Calculated properties

compound	space group	case	functional	remark	result	experiment
Fe₂Al₂Si₃	Im3̄m	-	r²SCAN	-	V/N 13.0 Å3/atom	-
Ti₁₀FeSb₅	I422	-	r²SCAN	-	crystallographic density D_x 6.62 g/cc; energy relative to competing phases -6 meV/atom; cohesive energy of the solid 4.54 eV/atom; DOS(E_F) 0.74 per eV per atom	-
TcNi2B2	Pmmn	(001) surface, no spin	r²SCAN	-	work function φ 4.39 eV	-
Be3N2	Ia-3	-	HSE	-	computed band-gap energy 4.57 eV	Be3N2 (Ia-3): band gap = 3.8 eV (film, ellipsometry)
FeO(O₂)	Imma	(1 0 0) face	r²SCAN	-	work function φ 6.60 eV	-
Sr₂Cu₂IrO₅	C2/m	-	r²SCAN	the magnetic order is undecided	maximum local magnetic moment 1.03 Bohr magnetons; magnetization 0.00 T; absolute value of the spin polarization at E_F 0.00 %; energy of the lowest non-ferromagnetic order relative to the ferromagnetic state -1 meV per magnetic atom	-
triberyllium diphosphide	Pn3̄m	-	r2SCAN+rVV10	-	V/N 13.0 Å3/atom	-
pyrochlore Ca₂Ru₂O₇(1 1 0) surface	-	-	r²SCAN	-	work function φ 5.21 eV	-
LiMn₄Pt₃	Pmmm	-	r²SCAN	-	maximum local magnetic moment 3.98 Bohr magnetons; magnetization 0.00 T; absolute value of the spin polarization at E_F 0.00 %; energy of the lowest non-ferromagnetic order relative to the ferromagnetic state -137 meV per magnetic atom	-
SnAs₂Te₄	R3̄m	-	r2SCAN+rVV10	-	heat of formation -0.06 eV/atom	-
TlCd₅O(OH)₆F₅(1 0 1̄) surface	Pm	-	r2SCAN+rVV10	-	specific surface energy 0.71 J/m2	-
ReCN	P6̄m2	-	r²SCAN	-	heat of formation 0.14 eV/atom	-
Y4TiSb5	R-3m	-	r2SCAN+rVV10	-	heat of formation -1.19 eV/atom	-
MnCo2Ga4	Cmmm	-	r²SCAN	-	bulk modulus 118 GPa	-
Mg3Be2SiON4	P3m1	-	r²SCAN	-	shear modulus G 177 GPa; Young's modulus of elasticity 414 GPa	-
FeCoNi4	Pmmm	(031) surface	r²SCAN	-	work function φ 4.95 eV	-
pyrochlore Gd₂Mn₂O₇	-	-	r2SCAN+U	-	V/N 11.4 Å3/atom	-
SrNi₅(1 0 0) surface	Cmcm	-	r²SCAN	-	specific surface energy 1.46 J/m2	-
Rb₂PdCr₂Se₄	Fmmm	-	r2SCAN+rVV10	-	shear modulus G 12 GPa; Young's modulus of elasticity 30 GPa	-
Mg5Te4S	I-4m2	-	r2SCAN+rVV10	-	heat of formation -1.12 eV/atom	-
chalcopyrite zinc tin antimonide	-	-	r2SCAN+rVV10	-	heat of formation -0.08 eV/atom	-
WFe3P2	Pmn21	-	r2SCAN with spin-orbit coupling in second variation	-	r2SCAN orbital moment on the atom with the largest magnetic moment 0.077 Bohr magnetons	-
MgBe₃GeB₃P₃O₁₈	P6̄c2	-	HSE	-	computed band-gap energy 7.03 eV	-
Mn₃Ni₂₄Ge₅	P4/mmm	-	r²SCAN	-	heat of formation -0.22 eV/atom	-
LaTiRuO6	P312	-	r²SCAN	-	V/N 13.2 Å3/atom	-
CsPN₂(0 1 0) surface	C2/c	-	r²SCAN	-	specific surface energy 0.19 J/m2	-
V₃Re₄Mn	Im3̄m	-	r²SCAN	-	crystallographic density D_x 14.39 g/cc; energy relative to competing phases 30 meV/atom; cohesive energy of the solid 6.23 eV/atom; DOS(E_F) 0.63 per eV per atom	-
Zr3Mo2Co2Si2	P21	-	r²SCAN	-	heat of formation -0.52 eV/atom	-
Ba₂Fe₃PdAs₄	Ibam	-	r²SCAN	-	V/N 21.7 Å3/atom	-
Fe₅Pt₃	I4/mmm	double counting: fixed, bands: r2scan, kelvin: 600	r2SCAN+DMFT at 600 K with a fixed double counting	-	magnetic-ion contribution to the states at the poorer edge of the DMFT gap (0 if there is no gap or a wide band sets it) 0.00 %; site-averaged persistent magnetic moment μ_Fe in DMFT 2.29 Bohr magnetons	-
FePd₆AlB	P4	-	r²SCAN	-	total magnetic moment per atom 0.00 μB/atom	-
KGdYCl4	P1	-	r²SCAN	the magnetic order is undecided	total magnetic moment per atom 0.50 μB/atom	-